First-principles data

La7YO12 in Pm, +0.8% biaxial strain in the (001) plane; r2SCAN; E_strained − E_unstrained 1.128 meV/atom; mean in-plane stress (negative in compression) 1.646 GPa
Ba2IrCuAl4 in Amm2, orthorhombic, biaxially strained by +2.4% in the (100) plane; PBEsol; near-Fermi-level density of states (DOS, window half-width ≈ 0.2 eV) 0.604 states/eV per atom; E_strained − E_unstrained 8.044 meV/atom; mean in-plane stress (negative in compression) 2.334 GPa
CTe2 in Pbcn; DSH; calculated VBM–CBM gap 2.0 eV
Pd3Sn7 in Im-3m, cubic; PBEsol; average volume per atom 22 Å³ per atom
Al7NAs6 in R3m, rhombohedral; PET-OMat-S (machine-learned potential); lowest zone-center optical phonon frequency (negative if imaginary) 15.69 1/cm
Sb2Ga2PAs3 in F-43m, cubic; BEEF-vdW; heat of formation 0.1 eV atom⁻¹
KTlMnSnI6 in R3, rhombohedral; PBEsol+SOC; total magnetic moment per atom 0.5 μB per atom
M-type lutetium tantalate; HSE06; average volume per atom 12 Å³ per atom; vs measured: LuTaO4 (P2/c): volume = 11.92 Å³/atom (diffraction)
BaMgLa2O5 in Immm, orthorhombic; DD-r²SCANH; calculated minimum direct band gap 5.000 eV
Cu2ZnSiS3Te in P1, triclinic; r2SCAN (remark: doubtful: it includes the strain energy of another functional's geometry); energy measured from that of the Cm ordering with an unlike-pair fraction of 50% 8.727 meV/atom
Hf3Zr3PtPd in R3; RPA@r²SCAN; heat of formation -0.4 eV atom⁻¹
SnMnCrO6 in P312, trigonal; PBEsol; heat of formation -1.8 eV atom⁻¹